Computed values

crystal	space group	system	measured	method	result
Br	Immm	-	Br (Cmce): volume 31.89 Å³/atom (5 K, diffraction)	PBEsol+D3(BJ)	average volume per atom 27.3 Å^3/atom
Ca-Ir-In compound CaIr$_2$In$_2$	I4/mmm	started as Fmmm	-	DFT (PBEsol)	average DOS within approximately ±0.2 eV of the Fermi level 0.439 states/eV per atom
C$_{10}$H$_4$Cl$_4$N$_2$O$_2$	C2/c	at 1.5 GPa	C10H4Cl4N2O2 (C2/c) at ambient pressure: volume 13.57 Å³/atom (173 K, diffraction)	rVV10	average volume per atom 12.2 Å^3/atom
GePt$_2$S$_4$Se$_2$	P3m1	-	-	hybrid DFT (HSE06)	theoretical E$_g$ (direct) 1.593 eV
copper tin antimonide (CuSn$_2$Sb$_3$)	Cm	+1% biaxial strain in the (001) plane, other dimensions held	-	DFT (PBEsol)	average DOS within approximately ±0.4 eV of the Fermi level 0.239 states/eV per atom; energy relative to the unstrained structure 2.143 meV per atom; average in-plane stress (tensile positive) 1.113 GPa
ordered K$_{0.5}$Na$_{0.5}$NbS$_3$	Pmm2	-	-	hybrid DFT (HSE06)	theoretical E$_g$ (direct) 1.092 eV
Mg-Ni compound MgNi$_2$	Pnma	-	MgNi2 (P63/mmc): volume 13.29 Å³/atom (diffraction)	DFT (PBEsol)	average volume per atom 12.3 Å^3/atom
calcium lanthanum selenide (CaLaSe$_2$)	P4/mmm	-	-	PBEsol+SOC	ΔH$_f$ -2.00 eV/atom